Simulation summary

1. LaSb2 (P4/nmm): DFT (PBEsol) mean atomic volume 29.2 A^3/atom
2. Hf3RhMn2Al3 (#189): r²SCAN+rVV10 mean atomic volume 16.7 A^3/atom
3. C4H12Cl2CoN20 (#104), external pressure of 8 GPa: r2SCAN meta-GGA mean atomic volume 8.3 A^3/atom [observed: C4H12Cl2CoN20 (P4nc) at ambient pressure: volume = 10.23 Å³/atom (153 K, diffraction)]
4. Sc3TiSn2N2 (#156), -0.8% equibiaxial strain in (0001): r²SCAN+D3(BJ)-ATM mean atomic volume 15.9 A^3/atom
5. Ca2Ni4AgBi3 (#115): r²SCAN+rVV10 mean atomic volume 20.2 A^3/atom
6. Cu2B2S3Se (P1), C2 order with 50% unlike pairs: HSE06 hybrid DFT mean atomic volume 14.8 A^3/atom
7. MgO4 (#10): BEEF-vdW mean atomic volume 12.8 A^3/atom
8. MnFe2Si (P4/mmm), spins parallel: r²SCAN-L mean atomic volume 10.8 A^3/atom [observed: MnFe2Si (Fm-3m): volume = 10.92 Å³/atom (diffraction)]
9. Sr3MoO6 (#12): DFT-LDA mean atomic volume 14.1 A^3/atom
10. C49 zirconium disilicide, +1.5% [100] uniaxial strain: r2SCAN meta-GGA mean atomic volume 16.9 A^3/atom [observed: unstrained ZrSi2 (Cmcm): volume = 16.71 Å³/atom (diffraction)]
11. Sc3IrZn2 (#123): r2SCAN meta-GGA mean atomic volume 17.9 A^3/atom
12. Ti5Pd (#123), -0.8% [001] uniaxial strain: EAM (force field) mean atomic volume 17.5 A^3/atom
13. IF5 (iodine(V) fluoride) (#36), external pressure of 1 GPa: rev-vdW-DF2 mean atomic volume 15.1 A^3/atom [observed: IF5 (C2/c) at ambient pressure: volume = 15.91 Å³/atom (diffraction)]
14. NbWMoSe6 (#8), external pressure of 3 GPa: HSE06+D3(BJ) mean atomic volume 18.4 A^3/atom
15. MgLa3O (Pmmm): optB86b-vdW mean atomic volume 26.8 A^3/atom
16. CdHg3MgTe5 (#160), external pressure of 1.5 GPa: MACE-MPA-0 (machine-learned potential) mean atomic volume 35.1 A^3/atom
17. Ti3TaTl2C2 (#156), external pressure of 4.5 GPa: HSE06 hybrid DFT mean atomic volume 14.7 A^3/atom
18. CrRhNi2 (#22), -1.2% equibiaxial strain in (001): r2SCAN meta-GGA (remark: doubtful) mean atomic volume 11.8 A^3/atom
19. zinc blende SiGe: PET-OMat-S (machine-learned potential) mean atomic volume 22.0 A^3/atom
20. ScZr2Au3Al3 (#38): MACE-MPA-0 (machine-learned potential) mean atomic volume 18.8 A^3/atom
21. LuRu (#221): DFT-LDA mean atomic volume 17.2 A^3/atom [observed: volume = 18.45 Å³/atom (diffraction)]
22. Co3Pt (#139): PET-OMat-S (machine-learned potential) mean atomic volume 11.5 A^3/atom
23. Cu2InBS4 (#82): r2SCAN meta-GGA mean atomic volume 17.5 A^3/atom
24. Mn3NiSi4 (#146): SevenNet-0 (machine-learned potential) mean atomic volume 11.4 A^3/atom
25. CuAl2S3I (#8): r2SCAN meta-GGA mean atomic volume 22.3 A^3/atom
26. Sc2GeSe4 (P-1): r2SCAN meta-GGA mean atomic volume 24.3 A^3/atom
27. Ag2CoSiTe4 (#121): r2SCAN meta-GGA mean atomic volume 29.2 A^3/atom
28. Bi2WO6 (bismuth tungsten oxide) (#12), -2% equibiaxial strain in (100): PET-OMAD-S (machine-learned potential) mean atomic volume 13.5 A^3/atom [observed: unstrained Bi2WO6 (C2/m): volume = 14.40 Å³/atom (diffraction)]
29. HfTiGe (#129): PET-MAD-S 1.6 (machine-learned potential) mean atomic volume 17.7 A^3/atom
30. SrGe2Sb2 (#166): rev-vdW-DF2 mean atomic volume 28.5 A^3/atom
31. CuTiNS (#166): r2SCAN meta-GGA mean atomic volume 12.8 A^3/atom
32. Li3ReH6 (#225): DFT (PBEsol) mean atomic volume 8.7 A^3/atom